DFT results

HSE06+D3 gives Bi4GeS7 in P-3m1, no. 164 a calculated smallest direct gap of 1.06 eV, a density of 6.60 g/cm^3 and a decomposition energy (negative if stable) of 65 meV atom⁻¹.
As measured, CuTaS3 (Pnma) has an optical gap of 1.0 eV (roughly, at an unstated temperature, by diffuse reflectance, on a powder). HSE predicts that CuTaS3 in Pnma, no. 62 has a calculated smallest direct gap of 1.18 eV.
HSE gives CaIn2P2 in P63/mmc, no. 194 a calculated smallest direct gap of 1.26 eV.
HSEsol gives CdSnTeO6 in P312, no. 149 a calculated smallest direct gap of 3.86 eV, a calculated energy gap including spin-orbit interaction of 3.35 eV, a density of 6.67 g/cm^3 and a decomposition energy (negative if stable) of 30 meV atom⁻¹.